As measured, unstrained Cs2LiInCl6 (R-3m) has a volume of 28.02 Å³/atom (diffraction). According to MACE-MPA-0 (machine-learned potential), the cesium lithium indium chloride Cs<sub>2</sub>LiInCl<sub>6</sub> (space group P4/mmm) (+1.6% biaxial strain in the (001) plane) has a mean atomic volume of 32.5 Å3/atom.
In the lab, HgTe (F-43m) shows a volume of 34.01 Å³/atom (diffraction). According to MACE-MPA-0 (machine-learned potential), the mercury telluride HgTe (space group P6<sub>4</sub>22) has a mean atomic volume of 32.2 Å3/atom.
According to r2SCAN, RbKH<sub>4</sub>N<sub>2</sub> (space group Pm) (+0.75% uniaxial strain along [100]) has a mean atomic volume of 14.2 Å3/atom.
According to WC, the aluminum scandium nitride AlSc<sub>4</sub>N<sub>5</sub> (space group I4/m) (+0.75% uniaxial strain along [001]) has a theoretical band gap E<sub>g</sub> of 0.20 eV.
According to PBE, cubic Li<sub>3</sub>Bi (-1.2% biaxial strain in the (001) plane) has a lowest optical-branch frequency at the BZ center (negative for an imaginary mode) of 156.0 cm^-1.
Measurements on unstrained SiC (cubic, F-43m) find a smallest direct gap of 6.0 eV (300 K). According to PBEsol, 4H-SiC (+2.4% uniaxial strain along [1-100]) has a theoretical direct gap E<sub>g</sub>,dir of 3.138 eV.
Experiment gives CdS (wurtzite, P63mc) an electron mass of 0.21 m_e (300 K). At the PBE level, the cadmium sulfide CdS (space group P6<sub>3</sub>mc) shows an electron band mass of 0.12 mₑ.
According to LDA, the sodium iron oxide Na<sub>3</sub>FeO<sub>4</sub> (space group Pmn2<sub>1</sub>) (+1.6% biaxial strain in the (001) plane) has a longest O–neighbour distance in the first coordination sphere of 1.736 angstrom and a (001) out-of-plane strain of -1.275 %.